First-principles data

When the (110) surface of Cu2AlTeSe2 (Cmc21) (11.9 Å film) is calculated with r2SCAN, the D(E) averaged from about 0.2 eV below to about 0.2 eV above E_F is 0.610 states/eV per atom.
When AgGaSn2 (P4/mmm) is calculated with MACE-MPA-0 (machine-learned potential), the K_0 is 51 GPa.
We ran PBEsol on an Al substitutional on Ge (Al_Ge) in GeInO3 (P-31m) (substituted fraction x = 1/6) and found that its substitutional energy is -1.14 eV.
We ran SCAN on HfO2S6TiZr2 (C2) (remark: doubtful: it includes the strain energy of another functional's geometry) and found that its formation energy is -1.91 eV/atom.
When Rh4As4Te3Se (R3) is calculated with PBEsol, the volume is 18.9 A^3/atom.
When PrMnSi (P4/nmm) is calculated with r2SCAN+SOC, the net magnetic moment μ is 1.49 μB per atom.
When a neutral Au monovacancy (V_Au) in AuNi5Sn2 (Ama2) (supercell size: 48 atoms) is calculated with PBEsol, the D(E) averaged from about 0.4 eV below to about 0.4 eV above E_F is 0.727 states/eV per atom.
When Zn substituting for In in InVSe2 (P-6m2) (1 in 9) is calculated with MACE-MPA-0 (machine-learned potential), the substitutional energy is 0.49 eV.
We ran HSE06 on Au substituting for Nb in Li3NbO4 (I-43m) (1 in 4) and found that its calculated widest band gap in the vicinity of the Fermi level is 3.892 eV and its calculated E_LUMO − E_HOMO is 3.892 eV.
When the (010) surface of Al3InP4 (Cm) (3.9 Å thick) is calculated with GW (G0W0@PBEsol), the calculated band-gap energy is 3.68 eV.
We ran HSE06 on Ge2Ni2Np (I4/mmm) (remark: not the ground state) and found that its D(E) averaged from about 0.2 eV below to about 0.2 eV above E_F is 0.482 states/eV per atom, its electron spin polarization in an energy window around E_F is -7.25 % and its largest single-site spin moment (m_max) is 3.244 Bohr magnetons.
When a P substitutional on N (P_N) in CaCo2NSi2 (I4/mmm) (substituted fraction x = 1/5) is calculated with HSE12, the D(E) averaged from about 0.4 eV below to about 0.4 eV above E_F is 0.253 states/eV per atom.
We ran r2SCAN+rVV10 on Ti3FeCoIr (I4/mmm) (remark: doubtful: it includes the strain energy of another functional's geometry) and found that its enthalpy of mixing ΔH_mix from the P4/mmm end members Ti3FeIr2 and Ti3FeCo2 is -57.62 meV atom⁻¹.
We ran MACE-MPA-0 (machine-learned potential) on a neutral Pt monovacancy (V_Pt) (next to 4 Mg and 8 Pt) in MgPt6Sn (P4/mmm) (32-atom simulation cell, with respect to the elemental phases) and found that its defect formation enthalpy ΔH_f is 1.86 eV.
We ran r2SCAN on a neutral Al-on-Co antisite (next to 4 Al, 4 Co, 2 Ni and 2 Rh) in RhCo6Ni2Al3 (Fmmm) (36-atom cell, from the pure elements) (remark: doubtful: the cells may differ in a second way, such as a distortion that only some of them made, so their differences needn't come from the stated change) and found that its defect formation enthalpy ΔH_f is -1.17 eV.
We ran r2SCAN on the (001) surface of MnCoGe (Pnma) (14.0 Å film) and found that its D(E) averaged from about 0.2 eV below to about 0.2 eV above E_F is 0.389 states/eV per atom, its electron spin polarization in an energy window around E_F is 7.59 % and its largest single-site spin moment (m_max) is 3.787 Bohr magnetons.
When Ba2SrAg12 (Fmmm) is calculated with MACE-MPA-0 (machine-learned potential), the volume is 25.5 A^3/atom.
We ran HSE06 on the (010) surface of Ag2In5Sn (Cm) (4.8 Å thick) and found that its work function Φ is 4.05 eV.
We ran HSE06 on a neutral Xe interstitial in WMo3Se6Te2 (P-6m2) (36-atom cell, from the pure elements) (remark: doubtful: it includes the strain energy of another functional's geometry) and found that its defect formation enthalpy ΔH_f is 3.08 eV.
When a neutral Nb-on-Ti antisite (site 3 of 3) in NbTi3O8 (Pmm2) (24-atom cell) is calculated with PBEsol, the D(E) averaged from about 0.4 eV below to about 0.4 eV above E_F is 0.519 states/eV per atom.
We ran HLE16 on a sheet of AlPSSi (P3m1) (3-layer) and found that its hole eff. mass (directional harmonic avg.) is 6.676 m₀.
As measured, undoped Ge2MnO7Sr2 (P-421m) has a band gap of 3.5 eV (powder, diffuse reflectance). When a neutral O monovacancy (V_O) (site 1 of 3) in melilite-type Ge2MnO7Sr2 (supercell size: 48 atoms) is calculated with HSE06, the calculated widest band gap in the vicinity of the Fermi level is 3.533 eV, the calculated E_LUMO − E_HOMO is 3.533 eV, the net spin magnetisation per cell is 20 Bohr magnetons and the largest single-site spin moment (m_max) is 4.265 Bohr magnetons.
We ran optB88-vdW on Ag2LuO4 (I41/a) and found that its D(E) averaged from about 0.4 eV below to about 0.4 eV above E_F is 0.528 states/eV per atom.
In experiments on ZrAl3 (I4/mmm), the formation enthalpy is -0.5079 eV/atom (Knudsen effusion). When tetragonal zirconium trialuminide is calculated with LDA (remark: doubtful: it includes the strain energy of another functional's geometry), the formation energy is -0.52 eV/atom.
We ran r2SCAN on the (10-10) surface of IrLaSn (P-62m) (12.9 Å thick) and found that its D(E) averaged from about 0.2 eV below to about 0.2 eV above E_F is 0.713 states/eV per atom.
When a neutral Al-on-Ga antisite defect (Al_Ga) in AlGaIn2N4 (P-42m) (supercell size: 32 atoms) is calculated with HSE06, the calculated widest band gap in the vicinity of the Fermi level is 1.970 eV and the calculated E_LUMO − E_HOMO is 1.970 eV.
When the (11-20) surface of MnFe2Ni (P3m1) (7.3 Å film) is calculated with r2SCAN, the surface energy per unit area is 1.77 J/m2.
When MnMoNbV5 (Amm2) is calculated with PBEsol, the volume is 13.4 A^3/atom.
We ran rVV10 on a sheet of vanadium oxydibromide (Immm) (2-layer) and found that its D(E) averaged from about 0.2 eV below to about 0.2 eV above E_F is 0.387 states/eV per atom, its electron spin polarization in an energy window around E_F is 99.99 % and its largest single-site spin moment (m_max) is 0.853 Bohr magnetons.
We ran EAM (force field) on FePt2W (I4/mmm) and found that its c44 is 86.78 GPa, its ν_H is 0.414, its polycrystalline longitudinal sound velocity is 4.028 km s⁻¹, its aggregate shear-wave velocity V_S is 1.540 km s⁻¹ and its θ_D from the mean sound velocity is 213.1 K.
When the (10-10) surface of InPt4Sc3 (R-3m) (6.6 Å thick) is calculated with HSE12s, the calculated band-gap energy is 0.00 eV.
When a W substitutional on Nb (W_Nb) in C4Cr2NbTa (R-3m) (substituted fraction x = 1/4) is calculated with HSE06, the D(E) averaged from about 0.4 eV below to about 0.4 eV above E_F is 0.179 states/eV per atom, the electron spin polarization in an energy window around E_F is -0.11 % and the largest single-site spin moment (m_max) is 2.564 Bohr magnetons.